[Boltzmann equation in r²SCAN+rVV10, with Se's mass set to 127.6] Bi2Se3 (R-3m), temperature: 300, mass of: Se, mass: 127.6: κl,avg (300 K, BTE, r2SCAN, mass of one element modified) = 1.90 W/(m·K), largest principal value of the r2SCAN BTE lattice thermal conductivity tensor at 300 K with the mass of one element artificially altered = 2.51 W/(m·K), lattice thermal conductivity along the least conductive direction at 300 K (BTE, r2SCAN, one element's atomic mass modified) = 0.69 W/(m·K), ratio of maximum to minimum directional lattice thermal conductivity at 300 K from the Boltzmann transport equation with r2SCAN and an altered atomic mass for one element = 3.64, isotopically pure average lattice thermal conductivity at 300 K (r2SCAN, BTE, one element's mass changed) = 1.91 W/(m·K), mean phonon Γ/ω at 300 K (r2SCAN BTE, atomic mass of one species altered) = 2.70 %
[r2SCAN meta-GGA] Nd4Pd3Ga (Pmm2): Fermi-surface variation of the superconducting energy gap Δ calculated with r2SCAN = 101 %, ξ0 (clean limit, r2SCAN) = 345 nm, defect-free London length λL with the r2SCAN functional = 80 nm, electron–phonon coupling constant times mean square phonon energy in r2SCAN = 56 meV², Allen–Dynes logarithmic average frequency = 8.3 meV
[r2SCAN meta-GGA] LaMn6Ge6 (Cmmm): net magnetic moment μ = 0.00 μB per atom
[TASK] Rb3BP2 (C2/c): calculated Eg,dir^TASK − Eg,fund^TASK = 0.04 eV
[HSE06 hybrid DFT] Cd2ZnS3 (Cc): calculated bandgap = 2.44 eV
[r2SCAN meta-GGA] Ga2GeTe (I-42d): net magnetic moment μ = 0.00 μB per atom
[r²SCAN+U] Nb-1212 (Sr2GdCu2NbO8) (I4/mcm): maximum magnetic moment on an individual atom = 6.88 Bohr magnetons, μ_0M_s = 0.00 T, FM stabilisation energy against the most favourable competing order = -121 meV per magnetic atom
[r²SCAN+rVV10] Y4Mg3Rh2 (P2/m): net magnetic moment μ = 0.00 μB per atom
[r²SCAN+rVV10] Sc2Mo (P4/nmm) (remark: the magnetic order is undecided): net magnetic moment μ = 0.21 μB per atom
[linear response in r²SCAN] Ba2MgIn3 (Cm): λep (r2SCAN, with any SOC correction) = 0.38
[r²SCAN+rVV10] La3AlSi2 (Pnma) (remark: the magnetic order is undecided): net magnetic moment μ = 0.00 μB per atom
[r2SCAN meta-GGA] Ti3GaO (001) surface (Cmcm): surface formation energy = 2.05 J/m²
[derived from AMSET without the carriers' screening of phonons (r²SCAN's bands fitted to HSE06's, with spin-orbit coupling), and from the phonons' Boltzmann equation (r²SCAN)] MgHgTe2 (R3m): peak p-type ZT at 600 K with the lattice thermal conductivity scaled from 300 K = 0.398
[Meep, on r²SCAN with the gap of HSE06] Na4TiO4 (P-1): efficiency of one zone of a flat lens at a wavelength of 633 nm = 12.6 %
[r2SCAN meta-GGA] PrPtSn (P-62m): density ρ = 10.77 g cm⁻³, energy relative to the most stable decomposition products = -99 meV per atom, DOS at the Fermi level = 0.29 per eV per atom
[r2SCAN meta-GGA] TiMn2B4 (Immm): volume per atom = 8.5 Å³/atom
[r2SCAN meta-GGA] zeta-phase Ta4C3: net magnetic moment μ = 0.00 μB per atom
[r2SCAN meta-GGA] BaFe2OS2 (Pmmn): volume per atom = 20.3 Å³/atom
[HSE06 hybrid DFT] calcite-type FeBO3: volume per atom = 8.9 Å³/atom; vs measured: volume = 8.95 Å³/atom (diffraction)
[r²SCANh] LaZrSbO6 (Pna21): electronic contribution to the dielectric constant = 4.01, frequency of the softest optical mode at the Brillouin-zone center = 71 1/cm, maximum zone-center phonon frequency with LO-TO splitting = 815 1/cm
[Boltzmann equation in r²SCAN] LiCaAl3N4 (I41/a): ratio of coherence conductivity κc to total lattice thermal conductivity κL at 300 K (BTE with the r2SCAN functional) = 24.29 %, max-to-min anisotropy ratio of the phonon thermal conductivity at 300 K from r²SCAN BTE calculations = 1.38, minimum over directions of the lattice thermal conductivity κl at 300 K from r2SCAN Boltzmann transport = 3.58 W/(m·K), average phonon linewidth-to-frequency ratio at 300 K from the Boltzmann transport equation with r2SCAN = 1.64 %, isotropic average of the lattice thermal conductivity at 300 K at the r2SCAN level = 4.04 W/(m·K)
[Boltzmann equation in r²SCAN+rVV10, with O's mass set to 79] Y3GaO6 (Cmc21), temperature: 300, mass of: O, mass: 79.0: relative coherence contribution to the lattice thermal conductivity at 300 K (BTE, r2SCAN, one element's mass changed) = 10.53 %, four-phonon scattering fraction for heat-carrying modes at 300 K from the Boltzmann transport equation with r2SCAN and an altered atomic mass for one element = 5.4 %, mean free path Λ50 at which the normalized cumulative κ_lat reaches 0.5 (r²SCAN BTE, one element's mass modified, T = 300 K) = 27.5 nm, r2SCAN phonon thermal conductivity in the a direction at 300 K from Boltzmann transport theory with one element's mass artificially altered = 3.96 W/(m·K), b-axis lattice thermal conductivity at 300 K (BTE, r2SCAN) with the atomic mass of one element changed = 3.32 W/(m·K), c-axis lattice thermal conductivity at 300 K from the Boltzmann transport equation in r2SCAN with the atomic mass of one element altered = 4.82 W/(m·K)
[r2SCAN meta-GGA] BaGa12O19 (P63mc): density ρ = 6.31 g cm⁻³, energy relative to the most stable decomposition products = 0 meV per atom, E_coh per atom = 4.99 eV atom⁻¹
[r²SCAN+U] Li2CoTi3(PO4)6 (R3) (remark: the magnetic order is undecided): net magnetic moment μ = 0.14 μB per atom